Simulation summary

We ran HSE06 on the thallium zinc rhodium selenide TlZn2RhSe4 (No. 164) and found that its formation enthalpy is -0.69 eV per atom. We ran r2SCAN on B4BaHN5 (No. 14) and found that its formation enthalpy is -1.20 eV per atom. When AsCr2K2S3 (No. 166) is calculated with r2SCAN, the formation enthalpy is -0.96 eV per atom. We ran r2SCAN on L12 Ir3Zr and found that its formation enthalpy is -0.80 eV per atom. We ran r2SCAN on SrHg3Ru4O12 (C2/m) and found that its formation enthalpy is -1.13 eV per atom. We ran r2SCAN+rVV10 on 2H-S2Ta and found that its formation enthalpy is -1.21 eV per atom. As measured, it has a formation enthalpy of -354 kJ/mol, or -1.223 eV/atom (powder, Kubaschewski's thermochemical tables). We ran r2SCAN on the magnesium palladium sulfide MgPd3S4 (No. 139) and found that its formation enthalpy is -0.58 eV per atom. When the manganese hafnium nitride MnHf29N40 (No. 8) is calculated with r2SCAN, the formation enthalpy is -1.78 eV per atom. When Al3BC (No. 62) is calculated with r2SCAN, the formation enthalpy is -0.20 eV per atom. We ran r2SCAN+rVV10 on ordered InTe0.75Se0.25 (No. 13) and found that its formation enthalpy is -0.42 eV per atom. We ran B3LYP on Ca15Sn17O48 (R3) and found that its formation enthalpy is -2.31 eV per atom. When TlRh2O4 (P21/m) is calculated with r2SCAN, the formation enthalpy is -0.90 eV per atom. When NiAs-type BaO (No. 194) is calculated with PBEsol, the formation enthalpy is -2.59 eV per atom. Experiment gives BaO (cubic, Fm-3m) a formation enthalpy of -548.1 kJ/mol (298 K). When Li2Ir (P-3m1) is calculated with r2SCAN, the formation enthalpy is -0.15 eV per atom. We ran r2SCAN on orthorhombic perovskite CaO3V and found that its formation enthalpy is -3.02 eV per atom. We ran r2SCAN+rVV10 on the yttrium copper iodide YCu3I6 (No. 31) and found that its formation enthalpy is -0.74 eV per atom.